DFT results

rock-salt lithium chloride (Fm-3m, #225) by DFT-r2SCAN -> average volume per atom 16.7 Å^3/atom [observed: volume = 17.00 Å³/atom (diffraction)]
ordered Si0.75Ge0.25C (P-43m, #215) by CHGNet 0.3.0 (machine-learned potential) -> bulk modulus B 172 GPa
beta-NaFeO2-type lithium gallium sulfide, neutral Li on the S site (site 1 of 2), 32-atom supercell by DFT-r2SCAN -> mean outward relaxation of the nearest neighbours around the defect 0.359 Å, maximum host-atom displacement Δr_max 2.237 Å
Sc2SnO5, (001) film, about 10 Å thick (on the ordered crystal's own axes) by DFT-PBEsol -> CBM depth below vacuum 2.07 eV
ordered MgGe0.5Si0.5O3 (R3, #146), neutral vacant Mg site (site 1 of 2), 40-atom supercell by DFT-PBEsol -> net spin magnetization integrated over the cell 2 μB, maximum local spin moment 0.237 μB
Pd4S (P-421c), (100) surface, 7.7 Å film by DFT-PBEsol -> surface energy per unit area 1.59 J/m2
WRuIr2O8 (Cmmm), neutral O vacancy (next to 1 Ir, 1 Ru and 1 W), 24-atom cell, from the pure elements by revTPSS (remark: doubtful: it includes the strain energy of another functional's geometry) -> E_form 3.58 eV
HfWTe8 (P422, #89) by DFT-PBEsol -> calculated band gap 0.00 eV
RhCo (R-3m), (11-20) surface, 7.9 Å film by DFT-PBE -> workfunction 4.38 eV
V3CN2 (10-10) surface (P-3m1, #164), 5.1 Å thick film by DFT (LDA) -> electronic density of states near the Fermi level (within about 0.2 eV) 0.625 states/eV per atom
NiAs-type PtSn (11-20) surface (P63/mmc, #194), 4.1 Å thick film by DFT-r2SCAN -> workfunction 4.84 eV
ordered ZnS0.4Se0.6 (100) surface (I-4m2, #119), 6.0 Å thick film by DFT-PBE -> mean nearest-neighbor separation 2.362 Å, film thickness measured between the outermost atomic centers 4.370 Å, closest atom–atom distance 2.300 Å
WGeSi (Cmcm, #63) by DFT-r2SCAN -> electronic density of states near the Fermi level (within about 0.2 eV) 0.114 states/eV per atom
rock-salt tin(II) telluride (110) surface, 13.6 Å thick film by DFT (LDA) -> CBM depth below vacuum 4.22 eV [observed: SnTe (cubic, Fm-3m): electron affinity = 4.5 eV (298 K)]
TiTaCo6 (P4/mmm, #123) by DFT-PBEsol -> electronic density of states near the Fermi level (within about 0.4 eV) 1.199 states/eV per atom
ordered In0.8Al0.2P0.6Sb0.4 (11-20) surface (R3m, #160), 4.3 Å thick film by DFT-r2SCAN (remark: doubtful: it includes the strain energy of another functional's geometry) -> surface energy per unit area 0.47 J/m2
WMo2SnTe8 (Pm) by PBE+D3(BJ) -> a-axis length 6.330 Å, b 3.515 Å, c lattice constant 13.73 Å, crystallographic density Dx 8.239 g/cm^3, mean nearest-neighbor separation 2.775 Å, β (conventional cell) 90.99 degrees
TiTaCo2Si2 (Pmn21), (100) surface, 3.6 Å film by DFT-PBEsol -> electronic density of states near the Fermi level (within about 0.2 eV) 0.964 states/eV per atom
RhCo2 (P3m1), Ni substituting for Rh (site 2 of 4), 25% Ni by DFT-PBEsol -> a-axis length 2.554 Å, c lattice constant 24.21 Å, ⟨dNN⟩ (dopant site, 12-fold coordination) 2.534 Å, ΔV_atom/V_atom -2.223 %
Si3Ge2Sn (P3m1, #156) by PET-OMat-S (machine-learned potential) -> bulk modulus B 63 GPa
ZrCuInBi (100) surface (P4/nmm, #129), 4.2 Å thick film by WC -> workfunction 4.34 eV
TaInSe2 (11-20) surface (P-6m2, #187), 8.5 Å thick film by DFT-PBE -> electronic density of states near the Fermi level (within about 0.2 eV) 0.533 states/eV per atom
Au3CuSn4 (C2/m), (100) surface, 5.4 Å film by DFT-PBEsol -> surface energy per unit area 1.01 J/m2
Li2Pt (P6/mmm), (11-20) surface, 8.3 Å film by DFT-r2SCAN -> electronic density of states near the Fermi level (within about 0.2 eV) 0.232 states/eV per atom
zinc-blende aluminium phosphide (F-43m, #216) by PW91 -> harmonic mean of the directional hole effective masses 0.341 m_0, highest Gamma-point phonon wavenumber of the calculated cell 428.1 1/cm
Zn2Al3 (001) surface (Immm, #71), 21.2 Å thick film by PET-MAD-S 1.6 (machine-learned potential) -> surface energy per unit area 1.08 J/m2
LiZn (110) surface (Pm-3m, #221), 10.7 Å thick film by MS2 (remark: doubtful: it includes the strain energy of another functional's geometry) -> surface energy per unit area 0.81 J/m2
CdCl2 (cadmium(II) chloride) (R-3m, #166), 2D sheet, number of layers: 2 by DFT (LDA) (remark: doubtful) -> harmonic mean of the directional hole effective masses 1.075 m_0
NaSn2 (C2/m, #12), In at the Sn position (site 2 of 5), 1/16 substitution by DFT (LDA) -> electronic density of states near the Fermi level (within about 0.4 eV) 0.208 states/eV per atom
4H-silicon carbide, B at the C position (site 2 of 2), 1/16 substitution by DFT (LDA) (remark: doubtful: it includes the strain energy of another functional's geometry) -> energy of substitution 2.12 eV
Ga10AlInP10As2 (P1) by SevenNet-l3i5+D3(BJ) (machine-learned potential) -> bulk modulus B 69 GPa
CsCrAsPTe7 (P1, #1) by SCAN -> maximum local spin moment 3.113 μB